Task: estimate the PW91 result for a (110) slab of BaTe (thickness of about 10 Å, with substitution of the outermost Ba by Pb).
Answer: calculated band gap 0.85 eV

Q: What does PBE+D3(BJ) give for a sheet of 1T-TaSe2 (P-3m1) (1 layer)?
A: The E_vac − EF is 4.64 eV.
As measured, TaSe2 (P63/mmc) has a work function of 5.5 eV (film, 4 layers, in-situ ultraviolet photoemission).

Task: estimate the LDA result for an atomically thin sheet of Al8Te4SeS3 (remark: doubtful).
Answer: E_vac − E_CBM 3.84 eV

Q: What does PBEsol give for the (010) surface of Sn2Ge3S2Te3 (Cm) (4.1 Å film)?
A: The nearest-neighbor distance averaged over all atoms is 2.635 angstrom, the film thickness (nucleus to nucleus) is 2.343 angstrom and the smallest interatomic separation is 2.380 angstrom.

Q: What does MACE-MPA-0 (machine-learned potential) give for the (100) surface of Ni2Si (Pnma) (5.0 Å film)?
A: The surface energy γ is 1.84 J m-2.

Q: What does PBEsol give for a cubic AlSc2Mg(110) slab (No. 225) (7.3 Å thick layer)?
A: The E_vac − EF is 4.01 eV.

Task: estimate the PBE+D3(BJ) result for a neutral Zn-on-In antisite in spinel ZnIn2O4 (Fd-3m) (28-atom cell, from the pure elements) (remark: doubtful: it includes the strain energy of another functional's geometry).
Answer: ΔEf 2.15 eV

Task: estimate the PET-OMAD-S (machine-learned potential) result for the (110) surface of PtAl4 (I4/m) (4.4 Å film).
Answer: surface energy γ 1.26 J m-2

Q: What does r²SCAN give for triclinic GeCSi4 (No. 2)?
A: The electron effective mass m* is 0.27 mₑ.

Q: What does PBEsol give for tetragonal HfZrCN (No. 119)?
A: The ρ is 10.21 g cm⁻³, the nearest-neighbor distance averaged over all atoms is 2.283 angstrom, the lattice parameter a is 4.576 angstrom, the c-axis lattice parameter is 9.190 angstrom, the mean nearest-neighbour (NN) distance of nitrogen for a coordination number of 6 is 2.297 angstrom and the mean nearest-neighbour (NN) distance of carbon for a coordination number of 6 is 2.286 angstrom.

Task: estimate the PBE result for monoclinic ZrHfNi3CoSi4 (No. 3).
Answer: net magnetization 0.10 μB/atom

Task: estimate the PET-MAD-S 1.6+D3(BJ) (machine-learned potential) result for an atomically thin sheet of trigonal GaInSe2 (No. 156) (3 monolayers).
Answer: energy of cleavage 0.31 J m-2